Calculated properties

| crystal | space group | case | method | calculated minimum direct energy gap [eV] | lab value |
|---|---|---|---|---|---|
| Ga3BN3P | P3m1 | - | vdW-DF2 | 0.560 | - |
| LaCsSTe | R3m, No. 160 | (11$\bar{2}$0)-oriented surface, 4.5 Å film | hybrid DFT (HSE06) | 3.268 | - |
| BeCdSe2 | Pmc21 | (010) surface, 20.9 Å film | DFT (r2SCAN) | 2.175 | - |
| Cd$_2$MgSTe$_2$ | Cm, No. 8 | (010)-oriented surface, 6.6 Å film | DFT-PBEsol | 1.946 | - |
| ZnPbTe$_2$ | P3m1, No. 156 | nanosheet, 2 layers | GW (G0W0 from r2SCAN) | 2.116 | - |
| ZnCaAs | C2/m, No. 12 | (010)-oriented surface, 6.3 Å film | hybrid DFT (HSE06) | 0.925 | - |
| Pb2GeBr6 | P-31m | sheet, 4 layers | rVV10 | 2.138 | - |
| ZnCu$_2$I$_4$ | I$\bar{4}$2m, No. 121 | (101)-oriented surface, 10.6 Å film | hybrid DFT (HSE06) | 3.421 | ZnCu2I4 (I-42m): band gap = 3.1 eV (film, optical absorption) |
| CsKO | C2/m | (001) surface, 13.5 Å film | HISS+SOC | 1.883 | - |
| PbZrF6 | Cmme | (110) surface, 15.6 Å film | vdW-DF-C09 | 5.110 | - |
| Mg$_2$CaAsSb | P3m1, No. 156 | - | hybrid DFT (HSE06) | 1.686 | - |
| AlGa$_2$BAs$_4$ | Cm, No. 8 | (010)-oriented surface, 3.8 Å film | r2SCAN+rVV10 | 2.135 | - |
| SrTe$_2$ | I4/mcm, No. 140 | (100)-oriented surface, 3.5 Å film | r2SCAN+SOC | 0.961 | - |
| MgCd2Hg2Te5 | Imm2 | (100) surface, 9.2 Å film | HSE12s | 1.867 | - |
| Ga2GeSe | I-42d | (110) surface, 8.1 Å film | DFT (r2SCAN) | 1.309 | - |
| Bi$_3$SbS$_2$Te$_4$ | Pm, No. 6 | nanosheet, 1 layer | r2SCAN+D3(BJ) | 1.236 | - |
| RhLiRb$_2$H$_6$ | P$\bar{3}$m1, No. 164 | (11$\bar{2}$0)-oriented surface, 11.8 Å film | hybrid DFT (HSE06) | 3.836 | - |
| Zr3SSe5 | P31m | - | r2SCAN+rVV10 | 1.464 | - |
| ZnMg$_2$O$_3$ | Cmc2$_1$, No. 36 | (110)-oriented surface, 9.8 Å film | PBEsol+D3(BJ) | 2.513 | - |
| Sr$_2$Zn$_2$GeSn | P$\bar{6}$m2, No. 187 | (11$\bar{2}$0)-oriented surface, 4.5 Å film | DFT-PBEsol | 0.238 | - |
| Po3Bi2 | R-3m | sheet, 2 layers | HSE06+D3(BJ) | 0.594 | - |
| Pb$_2$BaC$_2$O$_6$F$_2$ | R$\bar{3}$m, No. 166 | nanosheet, 1 layer | rVV10 | 3.679 | - |
| AlAuS$_2$ | P2/c, No. 13 | - | hybrid DFT (HSE06) | 2.205 | - |
| Bi$_2$CaO$_4$ | C2/m, No. 12 | - | vdW-DF-C09 | 1.820 | - |